First-principles data

Hf2IrAg (P4/mmm) / HSE06 hybrid DFT / volume per atom: 18.4 Å3/atom
Sc2S2Se (R-3m) / rVV10 / volume per atom: 22.8 Å3/atom
TaPdTe3S (P3m1) / r2SCAN+D3(BJ) / volume per atom: 24.5 Å3/atom
Th4N4I3Br (I4mm) / vdW-DF-cx / volume per atom: 24.6 Å3/atom
spinel cadmium indate, -1% (110) biaxial strain / DFT (PBEsol) / volume per atom: 13.7 Å3/atom [experiment: unstrained CdIn2O4 (Fd-3m): volume 13.75 Å³/atom (diffraction)]
Ga3AlP2As2 (R3m), +3% biaxial strain in the (11-20) plane / PET-MAD-S 1.6 (machine-learned potential) / volume per atom: 22.5 Å3/atom
cadmium indium selenide (CdIn2Se4) (I-42m) / DFT (PBEsol) / volume per atom: 28.0 Å3/atom
HfTaGe (P4/nmm) / DFT (PBEsol) / volume per atom: 17.9 Å3/atom
SrAs3 (C2/m) / HISS+SOC / volume per atom: 25.3 Å3/atom
LiHfNO (P-6m2) / DFT-LDA / volume per atom: 11.5 Å3/atom
infinite-layer LaNiO2 / WC / volume per atom: 12.8 Å3/atom
YAlO3 (Pnma), +1.2% uniaxial strain along [100] / r2SCAN+D3(BJ) / volume per atom: 10.1 Å3/atom [experiment: unstrained YAlO3 (P63/mmc): volume 12.34 Å³/atom (diffraction)]
SbTaO4 (Pnc2) / MACE-MPA-0+D3(BJ) (machine-learned potential) / volume per atom: 13.6 Å3/atom [experiment: SbTaO4 (Pnna): volume 13.37 Å³/atom (diffraction)]
cobalt aluminide (CoAl) (P6/mmm) / HSE06 hybrid DFT / volume per atom: 14.8 Å3/atom
ordered Ta0.5Nb0.5P (Pmm2), -1.5% (010) biaxial strain / HSE06 hybrid DFT / volume per atom: 15.3 Å3/atom
Sc2AsO2 (I4/mmm) / SevenNet-l3i5 (machine-learned potential) / volume per atom: 14.8 Å3/atom
MgHgSeTe (R3m) / PET-OMAD-S (machine-learned potential) / volume per atom: 30.5 Å3/atom
Ga5P4Sb (I-4m2) / AM05 / volume per atom: 21.7 Å3/atom
Zr3C2 (P-3m1), +0.75% (11-20) biaxial strain / HSE06 hybrid DFT / volume per atom: 15.7 Å3/atom
SiGe2P4 (Fd-3m) / r2SCAN meta-GGA / volume per atom: 18.5 Å3/atom
pyrite-type silicon diarsenide / r2SCAN meta-GGA / volume per atom: 18.5 Å3/atom [experiment: volume 18.21 Å³/atom (diffraction)]
Mo2CuGa (Pmmm) / r2SCAN meta-GGA / volume per atom: 14.3 Å3/atom
CoGe2 (I4/mcm) / SG4 / volume per atom: 13.5 Å3/atom
CuNiGe3O8 (Cm), -2.25% (100) biaxial strain / HSE06 hybrid DFT / volume per atom: 10.0 Å3/atom